When CrB-type NiB (sheared by +4.5% between the [010] and [100] axes) is calculated with r2SCAN, the mean distance to the nearest neighbour is 1.934 Å, the shortest distance from Ni to its first shell of neighbours is 2.085 Å and the longest distance from Ni to its first shell of neighbours is 2.189 Å.

We ran r²SCAN+SOC on Ge₄AsP₃ in I4mm (under 9 GPa pressure) and found that its volume is 16.9 Å³/atom.

We ran LDA on CaInO₂I in C2/m and found that its electron effective mass is 0.29 m_e.

As measured, unstrained TaS2 (P63/mmc) has a volume of 19.18 Å³/atom (diffraction). When 2H-TaS2 in P63/mmc (-1.5% uniaxial strain along [1-100]) is calculated with rev-vdW-DF2, the volume is 19.0 Å³/atom.

Measurements on Sr2CuInO3Se (P4/nmm) find a band gap of 1.88 eV (powder, diffuse reflectance). We ran PBEsol on Sr₂CuInO₃Se in P4/nmm and found that its calculated smallest direct gap is 0.432 eV.

We ran r²SCAN0 on CsBaAs in P4/nmm (at the lattice parameters of CsBaP) and found that its calculated band gap is 2.23 eV.

When AlGa3Se8 in P1 is calculated with r²SCAN+D3(BJ), the volume is 25.8 Å³/atom.

We ran PET-MAD-S 1.6 (machine-learned potential) on Ta₂Mo₂CN in P-3m1 and found that its volume is 13.1 Å³/atom.

We ran SCAN on Cs₂AgCl₇ in I4/mmm and found that its electron effective mass is 0.58 m_e.

When Al₂SeSI₂ in P-1 is calculated with BEEF-vdW, the lowest optical phonon at the zone centre (negative if imaginary) is 17.64 cm⁻¹.

We ran v2-sregTM on CrIr3 in Pm-3m and found that its density of states within about 0.2 eV of the Fermi level is 0.700 states/eV per atom, its mean Fermi velocity is 5.641 10⁵ m/s, its spin polarisation near the Fermi level is 43.26 % and its largest spin moment on one atom is 1.969 μB.

When Ga₂Al₃As₅ in Cm is calculated with LDA, the volume is 22.4 Å³/atom.

We ran HSE06 on InGa₄AlSb₆ in P3m1 (-1.5% axial strain in the [11-20] direction) and found that its volume is 29.8 Å³/atom.

We ran GW (G0W0@r²SCAN) on InAl2AsSb2 in P3m1 and found that its calculated smallest direct gap is 0.628 eV.

We ran HSE06 on Y₃Fe₂Zn in P4/mmm and found that its density of states within about 0.2 eV of the Fermi level is 0.495 states/eV per atom, its spin polarisation near the Fermi level is -2.99 % and its largest spin moment on one atom is 3.408 μB.

When In₃AlP₄ in I-42m is calculated with PBEsol, the density is 4.282 g/cm³, the mean distance to the nearest neighbour is 2.438 Å, the lattice constant a is 5.773 Å, the lattice constant c is 11.53 Å and the mean distance from the P site to its 4 nearest neighbours is 2.500 Å.

When RbMgBi in P4/nmm is calculated with TASK, the calculated band gap is 2.34 eV.

We ran CAM-B3LYP on InGaBAs₃ in Cm and found that its calculated band gap is 3.31 eV.

When NiAs-type ScTe (+1% isotropic strain within the (11-20) plane) is calculated with MACE-MPA-0 (machine-learned potential), the lowest optical phonon at the zone centre (negative if imaginary) is 106.7 cm⁻¹.

When MgHfGeO₅ in Cmc2₁ is calculated with r2SCAN, the static dielectric constant is 13.4.

We ran PBEsol on ScAgSSe in R3m and found that its hole mass (harmonic mean over directions) is 0.360 m_e, its shear modulus (Hill average) is 20.48 GPa, its Young's modulus (Hill average) is 56.22 GPa, its elastic constant C11 is 100.3 GPa and its elastic constant C12 is 45.10 GPa.

When TiOs2Si in Fm-3m is calculated with HISS, the volume is 13.2 Å³/atom.

We ran rev-vdW-DF2 on Sn₂Pt₂S₄Te₃Se in Cm and found that its calculated band gap is 0.32 eV.

When BaSnSeTe in Pmm2 is calculated with PBEsol, the calculated band gap is 0.43 eV.

When K3Ga3SeS2Te3 in P1 is calculated with LDA, the formation energy is -0.81 eV/atom.

When NiCuAl2 in Fm-3m is calculated with PBEsol+DMFT, the calculated band gap is 0.00 eV.

We ran PET-OMAD-S (machine-learned potential) on NiP2 in P21/c and found that its bulk modulus is 129 GPa.

We ran HSE06 on Ag₂HgSiS₂Se₂ in Fmm2 and found that its formation energy is -0.39 eV/atom.

When MgZnO₂ in P-4m2 (under 5 GPa pressure) is calculated with PBEsol, the volume is 11.4 Å³/atom.

When TaMoRh6 in P-6m2 is calculated with r2SCAN, the lattice constant a is 5.481 Å, the lattice constant c is 4.370 Å, the density is 13.06 g/cm³ and the mean distance to the nearest neighbour is 2.695 Å.

When MoTaNbAl₉ in Fmm2 is calculated with r2SCAN, the formation energy is -0.39 eV/atom.

We ran SevenNet-0+D3(BJ) (machine-learned potential) on CuSe₂O₅ in C2/c (remark: not the ground state) and found that its highest zone-centre vibration of the computed cell is 727.4 cm⁻¹.